{"compound": "NdPt2", "space_group": "Fd-3m", "method": "hybrid DFT (HSE06)", "calculated Eg [eV]": 0.0}
{"compound": "KTlCu2Cl4", "space_group": "I222", "method": "DFT (r2SCAN)", "calculated Eg [eV]": 2.8}
{"compound": "BaMnSnSb", "space_group": "Cmcm", "method": "rMS-RPBEl", "calculated Eg [eV]": 0.0}
{"compound": "Nb2AgC", "space_group": "R-3m", "method": "hybrid DFT (HSE06)", "calculated Eg [eV]": 0.0}
{"compound": "Ag10PtAu", "space_group": "Fmmm", "system": "(100) biaxial strain, ε = +3%", "method": "DFT-PBEsol", "calculated Eg [eV]": 0.0}
{"compound": "TiNbC", "space_group": "R3m", "method": "LAK", "calculated Eg [eV]": 0.0}
{"compound": "hcp Ru", "space_group": "P6_3/mmc", "system": "+1% uniaxial strain parallel to [1-100]", "method": "hybrid DFT (HSE06)", "calculated Eg [eV]": 0.0, "lab value": "unstrained Ru (P63/mmc): band gap 0 eV (a metal, no gap)"}
{"compound": "Bi2Te3", "space_group": "C2/m", "method": "DFT (LDA)", "calculated Eg [eV]": 0.4, "lab value": "Bi2Te3 (R-3m): band gap 0.15 eV (300 K)"}
{"compound": "Pt6GaSb", "space_group": "Fm-3m", "method": "DFT-PBEsol", "calculated Eg [eV]": 0.0}
{"compound": "ZnV2Te4", "space_group": "C2/m", "method": "HSE12", "calculated Eg [eV]": 0.0}
{"compound": "MgHgS2", "space_group": "C2/m", "method": "evGW@r²SCAN", "calculated Eg [eV]": 3.4}
{"compound": "K2ScSbTe3S", "space_group": "Pm", "system": "-2.4% uniaxial strain parallel to [001]", "method": "hybrid DFT (HSE06)", "calculated Eg [eV]": 1.9}